LDA run on WNbS2Se2 (Cm) finished: N(E) within ~0.4 eV of EF = 0.399 states/eV per atom
HSE03 run on ZrVCr4 (F-43m) finished: N(E) within ~0.4 eV of EF = 0.520 states/eV per atom, Hill shear modulus = 60.38 GPa, Young's modulus (Voigt–Reuss–Hill average) = 166.6 GPa, largest normal-mode wavenumber at the simulation cell's Brillouin-zone center = 405.1 1/cm, enthalpy of mixing ΔH_mix from the Fd-3m end members ZrCr2 and VCr2 = 22.89 meV/atom, Voigt-Reuss-Hill Poisson ratio ν_VRH = 0.379
rVV10 run on ZrTa3Ge4Te4 (I4mm) finished: N(E) within ~0.4 eV of EF = 0.453 states/eV per atom, Hill shear modulus = 28.69 GPa, Young's modulus (Voigt–Reuss–Hill average) = 72.52 GPa, C11 = 168.9 GPa, C12 = 25.48 GPa, C13 = 22.41 GPa
HSE06 run on LuScIn4S8 (C2/m), under biaxial strain of -3% in the (010) plane finished: N(E) within ~0.4 eV of EF = 0.336 states/eV per atom, E_strain = 9.594 meV/atom, mean biaxial stress (tension positive) = -1.950 GPa
HSEsol+SOC run on Ta4AlGe (I422) finished: N(E) within ~0.4 eV of EF = 0.431 states/eV per atom
r²SCAN run on C4VMo7 (P3m1) finished: N(E) within ~0.4 eV of EF = 0.464 states/eV per atom, largest normal-mode wavenumber at the simulation cell's Brillouin-zone center = 676.3 1/cm, enthalpy of mixing ΔH_mix from the P-3m1 end members CV2 and CMo2 = -16.24 meV/atom
LDA run on Pd3Au (R-3m) finished: N(E) within ~0.4 eV of EF = 1.432 states/eV per atom
PBEsol run on Sc3GaN (Pm-3m) finished: N(E) within ~0.4 eV of EF = 0.425 states/eV per atom
rVV10 run on Zr2SSeTe2 (P3m1) finished: N(E) within ~0.4 eV of EF = 0.341 states/eV per atom, Hill shear modulus = 19.36 GPa, Young's modulus (Voigt–Reuss–Hill average) = 48.43 GPa, C11 = 86.71 GPa, C12 = 20.80 GPa, C13 = 13.52 GPa
LDA run on AgS2 (Pa-3) finished: N(E) within ~0.4 eV of EF = 0.446 states/eV per atom
LDA run on Mg2ZnBe3As3H3 (R3) finished: N(E) within ~0.4 eV of EF = 0.127 states/eV per atom
HSE06 run on Sc6CuAuIn4 (I4/mmm), under biaxial strain of +1.5% in the (001) plane finished: N(E) within ~0.4 eV of EF = 0.461 states/eV per atom, E_strain = 2.599 meV/atom, mean biaxial stress (tension positive) = 1.351 GPa
HSE06 run on BaLaZn3In (P3m1) finished: N(E) within ~0.4 eV of EF = 0.582 states/eV per atom, largest normal-mode wavenumber at the simulation cell's Brillouin-zone center = 163.9 1/cm
PBEsol run on Mg2AgZnHg2 (C2/m) finished: N(E) within ~0.4 eV of EF = 0.282 states/eV per atom, largest normal-mode wavenumber at the simulation cell's Brillouin-zone center = 234.3 1/cm
r²SCAN run on rocksalt HfC (Fm-3m) finished: N(E) within ~0.4 eV of EF = 0.121 states/eV per atom, Hill shear modulus = 197.4 GPa, Young's modulus (Voigt–Reuss–Hill average) = 470.2 GPa, C11 = 530.9 GPa, C12 = 114.7 GPa, C44 = 190.6 GPa [experiment: shear modulus 179 GPa (ceramic, 298 K, self-bonded sintered compact), Young's modulus 421 GPa (298 K), C11 500 GPa, C12 114 GPa (B1 NaCl, 298 K), C44 180 GPa]
PBEsol+SOC run on VMoP2 (Pmm2), superlattice with a 1 + 1 repeat finished: N(E) within ~0.4 eV of EF = 0.514 states/eV per atom